First-principles data

compound; symmetry; observed; method; result
Ca2TiF6; P-3m1; -; r2SCAN; "largest atomic moment 1.44 μB; magnetisation 0.00 T; lead of parallel spins over the best other order -4 meV per magnetic atom"
MnThI6; R-3; -; r2SCAN+U+rVV10; calculated least direct gap 2.82 eV
NbOI2; C2; -; r2SCAN+rVV10; "density 5.55 g/cm³; energy above competing phases -34 meV/atom; cohesive energy 4.60 eV/atom"
RbZn4As3; P4/mmm; band gap 0.58 eV (polycrystal, Arrhenius fit of intrinsic resistivity above 595 K); HSE06; calculated least direct gap 0.72 eV
HfZrO4; Pm; -; r2SCAN; electronic permittivity by r2SCAN 4.86
Co2NbGa; Fm-3m; -; r2SCAN; formation energy -0.3 eV per atom
YbIr3B2; P6/mmm; -; r2SCAN; calculated band gap 0.0 eV
BaU3Te5; Cmcm; -; PBE; volume 34 Å³ per atom